Simulation summary

With PET-MAD-S 1.6 (machine-learned potential), we obtain for In4Ga2N3As3 in P-4m2, tetragonal an arithmetic mean of the Voigt and Reuss shear moduli of 38.23 GPa, a VRH-averaged elastic modulus E of 100.6 GPa, a C11 of 150.8 GPa, a C12 of 50.85 GPa, a C13 of 72.19 GPa and a C33 of 126.8 GPa.

With MACE-MPA-0 (machine-learned potential), we obtain for BaGe5 in P6/mmm, hexagonal a lowest optical phonon frequency at Γ (imaginary shown as negative) of 45.95 cm-1.

With HSE06, we obtain for MnZnS2 in P3m1, trigonal (ferromagnetic) a calculated E_g of 2.32 eV.

Calculations on CuH in P63mc, hexagonal ((0001) biaxial strain, ε = -1.2%) with TPSS yield a harmonic mean of the directional hole effective masses of 0.509 m₀.

Calculations on TiZnAl in P63/mmc, hexagonal with r2SCAN yield a ΔH_f of -0.36 eV/atom.

With PET-MAD-S 1.6 (machine-learned potential), we obtain for K3RbZnP2 in R3m, rhombohedral (remark: without LO-TO splitting) a highest-frequency Γ mode without LO–TO splitting of 422 cm-1.

With PBEsol, we obtain for ScHfNi4Al2 in P-6m2, hexagonal a cell volume per atom of 14.1 Å³ per atom.

Calculations on Ti8SiC3 in R-3m, rhombohedral with r2SCAN+rVV10 yield a DOS near E_F (about ±0.4 eV) of 0.657 states/eV per atom.

With RPA@r2SCAN, we obtain for Hf2S2SeTe in Pm, monoclinic (Pm ordering, 40% unlike pairs) (remark: doubtful: a label or description may not fit the structure that was computed) a total energy minus that of the Pm configuration in which 60% of pairs are unlike of -7.618 meV atom⁻¹.

Calculations on RuGaCl6 in R-3 with HSE06 yield a cell volume per atom of 21.0 Å³ per atom.

With MACE-MPA-0 (machine-learned potential), we obtain for A15 Mo3Sn in Pm-3n an arithmetic mean of the Voigt and Reuss shear moduli of 108.2 GPa, a VRH-averaged elastic modulus E of 286.2 GPa, a C11 of 457.1 GPa, a C12 of 174.5 GPa, a C44 of 90.42 GPa and a Poisson's ratio (Voigt–Reuss–Hill average) of 0.323.

With GAM, we obtain for MgCd2Zn2O5 in P1, triclinic a CBM effective mass of 0.18 m₀.

Calculations on YSc4GaN6 in P2/m, monoclinic (+4.5% strain applied along the [100] axis) with SevenNet-l3i5 (machine-learned potential) yield a cell volume per atom of 12.2 Å³ per atom.

Calculations on MgHfBi in P4/nmm, tetragonal with LDA (remark: doubtful: it includes the strain energy of another functional's geometry) yield a ΔH_f of -0.31 eV/atom.

With SCAN, we obtain for Pt5NiAg4 in P4/mmm, tetragonal a net magnetization of 0.17 μB/atom.

Calculations on Ag2WBr6 in R-3 (+1.5% biaxial strain in the (0001) plane, other dimensions held) with r2SCAN-L yield a reflectivity at 589 nm of 13.35 %, a RI at 589 nm of 1.968, an imaginary part of the refractive index at 589 nm of 0.525, a RI at 193 nm of 2.163 and an imaginary part of the refractive index at 193 nm of 1.024.

With vdW-DF2, we obtain for Cs3Ag2I in P4/mmm, tetragonal a ΔH_f of -0.83 eV/atom.

Calculations on AlB2 in P6/mmm, hexagonal (+2% strain applied along the [1-100] axis) with r2SCAN yield a unit-cell edge length c of 3.268 Å, a density of 3.127 g/cm^3, an average nearest-neighbor distance of 1.951 Å, a shortest B nearest-neighbour distance of 1.735 Å, a d_max from B to its first coordination shell of 1.760 Å and an average strain perpendicular to the loading direction of -0.134 %. Experimentally, unstrained AlB2 (AlB2 type, P6/mmm) has a = 3.006, c = 3.247 Å. Experimentally, unstrained AlB2 (P6/mmm) has a density of 3.172 g/cm³.

With r2SCAN+D3(BJ), we obtain for Ga4S3Se2Te in Cm (remark: doubtful: it includes the strain energy of another functional's geometry) a ΔH_f of -0.57 eV/atom.

Calculations on WOBr3 in C2/m, monoclinic with rev-vdW-DF2 yield a ΔH_f of -1.17 eV/atom. Experiment gives WOBr3 (phase not stated) a formation enthalpy of -527 kJ/mol (single crystal).

Calculations on Au3Sc3S3Te2Se in Cm, monoclinic with PET-OMAD-S (machine-learned potential) yield a ΔH_f of -0.94 eV/atom.

With AM05, we obtain for CdScPdNi in P42/mmc, tetragonal a DOS near E_F (about ±0.4 eV) of 0.629 states/eV per atom.

With PET-OMat-S (machine-learned potential), we obtain for CsKHgPb in Ama2, orthorhombic a ΔH_f of -0.23 eV/atom.

Calculations on SnCd3S4 in Pm with TM (remark: doubtful) yield a harmonic mean of the directional hole effective masses of 1.104 m₀.

With SevenNet-0 (machine-learned potential), we obtain for Ba2HfMoO6 in Fm-3m, cubic a C11 of -40.05 GPa, a C12 of 238.0 GPa and a C44 of 58.15 GPa.

With HSE03, we obtain for hexagonal Gd2O2S ((11-20) biaxial strain, ε = +0.75%) a maximum local spin moment of 6.848 Bohr magnetons. Experimentally, unstrained Gd2O2S (P-3m1) has an ordered moment of 6.78 μB (powder, for Gd, 1.8 K, magnetisation plateau above 12 T).

With MACE-MPA-0 (machine-learned potential), we obtain for IrRu7 in Fm-3m, cubic a compression modulus of 341 GPa.

Calculations on C8H16N2O8S2 in P-1, triclinic with HSE06+D3(BJ) yield a calculated E_g of 4.76 eV.

Calculations on In5Ga3N4As4 in R3m, rhombohedral with PET-MAD-S 1.6 (machine-learned potential) (remark: without LO-TO splitting) yield a highest-frequency Γ mode without LO–TO splitting of 571 cm-1.

With vdW-DF-C09, we obtain for Pb2MgHgTe4 in Cmmm, orthorhombic a calculated E_g of 0.00 eV.

With r2SCAN+rVV10, we obtain for GeSc2S2Te2 in Imm2, orthorhombic a ΔH_f of -1.21 eV/atom.

Calculations on Y3TiN in Pm-3m, cubic with SCAN yield a calculated E_g of 0.00 eV.